Calculated properties

According to MACE-MPA-0 (machine-learned potential), Cu₂GeHfO₄ (P-3m1, #164) has a mean atomic volume of 13.2 A^3/atom.

According to DFT (LDA), LiAgH₂ (Pmn2₁, #31) has a bulk modulus of 59 GPa.

According to DFT-PBEsol, Zr₄Co₇Ge₆ (Im-3m, #229) (biaxially strained by +1.6% in the (001) plane) has a theoretical density of 8.391 g/cm^3, a nearest-neighbor distance averaged over all atoms of 2.491 Å, a shortest bond length from Co to its first coordination sphere of 2.391 Å, a first-shell Co bond distance (max.) of 2.529 Å and an εzz (z normal to the (001) plane) of -1.234 %.

At the DFT-PBEsol level, NaOH (R3m, #160) (+1.5% [0001]/[11-20] shear strain) shows a nearest-neighbor distance averaged over all atoms of 1.387 Å, a shortest bond length from Na to its first coordination sphere of 2.213 Å and a first-shell Na bond distance (max.) of 2.378 Å.

According to PET-MAD-S 1.6 (machine-learned potential), Zr3WMo2N6 (P3m1) has a mean atomic volume of 11.2 A^3/atom.

According to DFT-PBEsol, ordered Zr₀.₅Ti₀.₅O₂ (P-4m2, #115) (at 10 GPa) has a mean atomic volume of 9.9 A^3/atom.

At the PBE+D3 level, a sheet of BiSbTe3 (-3% biaxial strain in its plane) shows an ionization energy of 4.94 eV.

According to DFT-PBEsol, V₂Zr₂C₃N (R-3m, #166) has a mean atomic volume of 10.6 A^3/atom.

According to PET-OMAD-S (machine-learned potential), CaZrCd₄Sb₄ (P2/m, #10) (biaxially strained by -0.5% in the (001) plane) (remark: doubtful: it relaxed to a cell whose proportions differ from the given one's by over 8%) has a mean atomic volume of 26.3 A^3/atom.

At the MACE-MPA-0 (machine-learned potential) level, MgZnSiO₄ (Imma, #74) shows a ΔHf of -2.48 eV per atom.

When NaMgAs (P4/nmm) is measured, a = 4.417, c = 7.13 Å (diffraction). According to DFT-PBEsol, NaMgAs (P4/nmm, #129) has a lattice parameter a of 4.376 Å, a lattice constant c of 7.119 Å, a theoretical density of 2.978 g/cm^3, a nearest-neighbor distance averaged over all atoms of 2.775 Å, a shortest bond length from Na to its first coordination sphere of 2.960 Å and a first-shell Na bond distance (max.) of 3.634 Å.

At the DFT-PBEsol level, rhombohedral KNbO₃ shows a computed band gap of 2.14 eV.

According to PBE+D3(BJ), ordered W₀.₇₅Mo₀.₂₅S₂ (Imm2, #44) (-4.5% axial strain in the [100] direction) has a mean atomic volume of 16.8 A^3/atom.

According to DFT-PBE, ordered Ba₀.₅Sr₀.₅TiO₃ (Amm2, #38) (biaxially strained by -1.5% in the (001) plane) (remark: doubtful) has a reciprocal of the direction-averaged inverse hole effective mass of 1.332 m_0.

As measured, HfO2 (phase not stated) has a band gap of 5.9 eV. At the GW (G0W0 from PBE) level, c-HfO₂ shows a computed band gap of 5.08 eV.

At the r2SCAN+rVV10 level, NaSb₂NbO₆ (P4mm, #99) (at 4 GPa) shows a reciprocal of the direction-averaged inverse hole effective mass of 1.009 m_0.

According to PBE+U, Ag₂CrSnO₅ (P1, #1) has a max. atomic spin moment ms of 2.180 μ_B.

According to rev-vdW-DF2, MgSnO3 (R3m) has a lowest optical-branch frequency at the BZ center (negative for an imaginary mode) of 35.98 cm⁻¹.

According to PBEsol+D3(BJ), SrN₂ (I4/mmm, #139) has an average DOS within approximately ±0.2 eV of the Fermi level of 0.476 states/eV per atom and an average electron speed at the Fermi level of 5.410 10⁵ m/s.

Measurements on Ni (Fm-3m) find a bulk modulus of 180 GPa (fcc). According to DFT-PBEsol, Ni (Fm-3m) has a bulk modulus of 232 GPa.

According to LAK, Pb₂ZrGeO₆ (I4mm, #107) (Amm2 chemical order, 100% hetero-pairs) has a conduction-band effective mass of 0.31 m_0.

At the PBE+D3(BJ) level, Al2SeS (P-6m2) shows a reciprocal of the direction-averaged inverse hole effective mass of 0.516 m_0, a G_Hill of 19.90 GPa, a polycrystalline Young's modulus (Hill) of 49.57 GPa, an elastic stiffness constant C11 of 102.4 GPa and an elastic stiffness constant C12 of 27.71 GPa.

According to r2SCAN+rVV10, SrZrO3 (Pnma) has a computed Eg (direct) of 4.337 eV.

According to DFT-PBE, TiW₄ (Fmmm, #69) has an average DOS within approximately ±0.2 eV of the Fermi level of 0.679 states/eV per atom.

According to DFT-PBE, Si₇C₃ (R3m, #160) (biaxially strained by +1.5% in the (0001) plane) has an average DOS within approximately ±0.2 eV of the Fermi level of 0.188 states/eV per atom and a mean in-plane stress σ∥ (positive = tensile) of 2.222 GPa.

According to PW91, ordered Cd₀.₅Zn₀.₅S (P3m1, #156) has a conduction-band effective mass of 0.15 m_0.

At the PET-MAD-S 1.6+D3(BJ) (machine-learned potential) level, ZrGe₂SiO₈ (Cmmm, #65) (biaxially strained by -0.8% in the (001) plane) shows a mean atomic volume of 9.6 A^3/atom.

At the MACE-MPA-0 (machine-learned potential) level, Hf₃Zr₂CN₄ (R3m, #160) (biaxially strained by +1% in the (10-10) plane) shows a ΔE vs. the undeformed cell of 3.598 meV atom⁻¹ and a mean in-plane stress σ∥ (positive = tensile) of 4.727 GPa.

At the DFT-PBE level, Dy₃V₃In (P2₁/m, #11) shows a lattice parameter a of 4.826 Å, a lattice parameter b of 12.51 Å, a lattice constant c of 5.875 Å and a lattice angle β of the conventional cell of 114.2 deg.

At the MACE-MPA-0 (machine-learned potential) level, WSiC₂ (P3m1, #156) shows a ΔHf of 0.11 eV per atom.

At the WC level, ordered In₀.₅Al₁.₅O₃ (Cm, #8) shows a reciprocal of the direction-averaged inverse hole effective mass of 2.886 m_0.

According to DFT-PBEsol, CoCuAl₂ (P4/mmm, #123) (at 2 GPa) has a total magnetic moment per atom of 0.07 μB/atom.